DFT results

compound, space group, case, functional, result, measured
tetragonal strontium stannate, -, -, GGA-PBE, ΔE_f -2.21 eV atom⁻¹, -
ordered Mg0.5Zn0.5HfO3, R3, -, GGA-PBEsol, crystal density 7.876 g/cm^3; mean nearest-neighbour (NN) spacing 2.031 Å; length of lattice vector a 5.311 Å; average Hf-site bond length (6 nearest neighbors) 2.092 Å, -
AlB2N3, Cm, at 4 GPa, rev-vdW-DF2, first-shell Al bond distance (max.) 1.972 Å; volume strain ε_V -4.863 %, -
BaSnTi2O6, P4/mmm, -, GGA-PBEsol, lowest zone-center optical phonon frequency (negative if imaginary) -162.2 cm-1; mean clamped-ion dielectric constant 7.808; polarization-averaged long-wavelength refractive index 2.794, -
ordered KCaAs0.5P0.5, P4mm, -, MACE-MPA-0 (machine-learned potential), elastic stiffness constant C44 4.59 GPa; Hill-averaged Poisson ratio 0.311; longitudinal wave velocity of the polycrystalline aggregate 4.013 km s⁻¹; transverse acoustic velocity v_T in polycrystalline form 2.102 km s⁻¹; Debye temperature from elastic constants 220.7 K, -
rock salt strontium sulphide, Fm-3m, -, GGA-PBEsol, effective mass of electrons 0.40 mₑ, -
Ge2SbBiTe5, P3m1, -, rSCAN, calculated smallest direct gap 0.397 eV, -
Ga3PSb2, P3m1, -, r²SCAN, volume 25.9 Å³ per atom, -
VCr2O6, Cmmm, -, GGA-PBEsol, net magnetic moment μ 0.56 μB/atom, -
Si3P4, P63/m, at 1 GPa, GGA-PBE, volume strain ε_V -1.292 %, -
Mg2ScTa, Pmm2, -, GGA-PBEsol, volume 20.1 Å³ per atom, -
CuRhO2, R-3m, at 6 GPa, MS2, volume 10.3 Å³ per atom, CuRhO2 (R-3m) at ambient pressure: volume 11.71 Å³/atom (diffraction)